DFT results

[PBE+D3(BJ)] Pt3SSe5 (P3m1, trigonal), (0001) biaxial strain, ε = +2%: a-axis length = 3.816 Å, c-axis length = 13.93 Å, crystal density = 9.571 g/cm3, ⟨dNN⟩ = 2.519 Å, shortest Se–X distance (X in the first shell) = 2.525 Å, longest Se bond length in the first coordination shell = 2.536 Å
[MACE-MPA-0 (machine-learned potential)] GaInNAs (R3m, rhombohedral), (0001) biaxial strain, ε = -2%: cell volume per atom = 19.0 A^3/atom
[GGA-PBEsol] AlSc2N3 (P-3m1, trigonal), +1.6% [0001] uniaxial strain: lowest optical phonon frequency at Γ (imaginary shown as negative) = 177.1 cm⁻¹
[GGA-PBEsol] cubic strontium tin oxide (remark: doubtful): hole eff. mass (directional harmonic avg.) = 0.986 m_e
[GGA-PBE] CuAu-ordered Ga2PAs (P-4m2), +1% biaxial strain in the (001) plane: cell volume per atom = 22.5 A^3/atom
[r2SCAN+D4] trigonal tellurium, shear strain of +4.5% between the [1-100] and [0001] directions: lowest optical phonon frequency at Γ (imaginary shown as negative) = 82.79 cm⁻¹
[PET-OMAD-S (machine-learned potential)] CaZn2AsBi (P3m1, trigonal): Voigt–Reuss–Hill shear modulus = 14.53 GPa, Hill-averaged Young's modulus = 39.66 GPa, elastic modulus C11 = 84.44 GPa, elastic modulus C12 = 37.53 GPa, elastic modulus C13 = 30.97 GPa, elastic modulus C33 = 72.95 GPa
[GGA-PBE] Ni2PAsS2 (P21, monoclinic), (001) biaxial strain, ε = -1%: cell volume per atom = 14.7 A^3/atom
[GGA-PBE] AlScLa2O6 (P-6m2, hexagonal): formation energy from the elements = -3.29 eV/atom
[MACE-MPA-0 (machine-learned potential)] Pd9Fe2Mn (P4/mmm, tetragonal): bulk modulus = 160 GPa
[GGA-PBE] FeAu2ScO4 (C2/m, monoclinic), (001) biaxial strain, ε = +0.5%: highest spin moment of any atom = 3.819 Bohr magnetons, E_strained − E_unstrained = 0.277 meV atom⁻¹, average of the two in-plane principal stresses (tension taken as positive) = 0.942 GPa
[GGA-PBEsol] InGaN2 (P3m1), -0.75% uniaxial strain along [1-100]: average strain perpendicular to the loading direction = 0.207 %
[RPBE] TiLaO2S (P4/mmm, tetragonal): density of states within about 0.2 eV of the Fermi energy = 0.389 states/eV per atom
[GGA-PBEsol] cubic calcium manganese oxide, under an applied pressure of 2.5 GPa: bulk modulus = 210 GPa; vs lab value: CaMnO3 (orthorhombic perovskite, Pnma) at ambient pressure: bulk modulus 173.4 GPa (powder, synchrotron XRD in diamond anvil cell)
[MACE-MPA-0 (machine-learned potential)] PdTe2, sheet, -2% biaxial strain in its plane (remark: without LO-TO splitting): top zone-centre optical mode = 218 cm⁻¹
[rVV10] MoWO6 (Pmc21, orthorhombic): cell volume per atom = 12.9 A^3/atom